Calculated properties

Formula  Space group  Case  measured  Theory  Remark  Result
monoclinic In2GaP3  Cc  -  -  GGA-PBE  -  bulk modulus B 62 GPa
orthorhombic OsTeSe  Pmn21  -  -  HSE  -  calculated minimum direct energy gap 1.564 eV
Sr2SnTiO6  P4/mmm  at 12 GPa  -  DFT-LDA  -  V/N 11.7 Å³ per atom
tetragonal Hf3NbO8  P-4m2  -  -  revPBE  doubtful: it includes the strain energy of another functional's geometry  E_form -2.93 eV/atom
rock-salt HfN  Fm-3m  -  -  GGA-PBE  -  DOS within ~0.2 eV of E_F 0.314 states/eV per atom; mean Fermi velocity ⟨v_F⟩ 10.63 10⁵ m/s
monoclinic hafnium orthosilicate  P2  -  -  GGA-PBEsol  -  θ_D^el 268.4 K
trigonal Sc3C2I  P-3m1  at the lattice parameters of Y3C2I  -  GGA-PBE  -  calculated minimum direct energy gap 0.877 eV
Zr2SiGeO8  Imm2  -  -  SevenNet-0+D3(BJ) (machine-learned potential)  -  E_form -2.70 eV/atom
tetragonal SrPdZnGe2  I-4m2  -  -  SCAN  -  DOS within ~0.2 eV of E_F 0.333 states/eV per atom
MnAl2O4 spinel  Fd-3m  -  ordered moment 3.58 μB (spinel, for Mn, 4.2 K, tetrahedral site, inversion 0.042, not corrected for inversion, neutron diffraction)  GGA-PBEsol  not the ground state  largest on-site spin moment 4.367 Bohr magnetons
trigonal silicon disulfide  P3121  -  SiS2 (bulk chain structure of edge-sharing tetrahedra, Ibam): highest zone-centre phonon 630 cm⁻¹ (Raman)  PET-OMat-S+D3(BJ) (machine-learned potential)  without LO-TO splitting  maximum zone-center phonon frequency (no LO-TO splitting) 540 cm^-1
nitratine (sodium nitrate)  R-3c  under an applied pressure of 2 GPa  NaNO3 (nitratine, R-3c) at ambient pressure: density 2.2 g/cm³; NaNO3 (soda niter (calcite type), R-3c) at ambient pressure: a = 5.07, c = 16.829 Å (298 K, X-ray diffraction)  GGA-PBEsol  -  unit cell dimension a 5.061 angstrom; c-axis length 15.77 angstrom; mass density 2.421 g/cm3; average nearest-neighbor distance 1.475 angstrom; shortest O nearest-neighbour distance 1.259 angstrom; first-shell O bond distance (max.) 1.259 angstrom